Simulation summary

Pd3CuAs8 [R-3], compare: mixture by DFT (LDA) => volume in LDA 17.26 Å³ per atom, formation energy in LDA -0.260 eV per atom
CaPtSiO$_5$ [P$\bar{1}$, No. 2], compare: mixture by DFT (LDA) => volume in LDA 11.06 Å³ per atom, formation energy in LDA -2.381 eV per atom
K$_2$B$_3$C$_{13}$ [P6/mmm, No. 191], compare: mixture by DFT (LDA) => volume in LDA 12.82 Å³ per atom, formation energy in LDA -0.068 eV per atom
SrY$_2$Zr$_6$N$_9$ [C2/m, No. 12], compare: mixture by DFT (LDA) => volume in LDA 12.49 Å³ per atom, formation energy in LDA -2.026 eV per atom
Zr9Sn3C8 [R-3m], compare: mixture by DFT (LDA) => volume in LDA 14.63 Å³ per atom, formation energy in LDA -0.758 eV per atom
PdSn [Pnma, No. 62], compare: mixture by DFT (LDA) => volume in LDA 18.47 Å³ per atom, formation energy in LDA -0.572 eV per atom; vs measured: volume 18.74 Å³/atom (diffraction)
CuAl$_{31}$As$_{31}$I [R3m, No. 160], compare: mixture by DFT (LDA) => volume in LDA 22.41 Å³ per atom, formation energy in LDA -0.440 eV per atom
MnIrSi2 [Fm-3m], compare: mixture by DFT (LDA) => volume in LDA 11.56 Å³ per atom, formation energy in LDA -0.528 eV per atom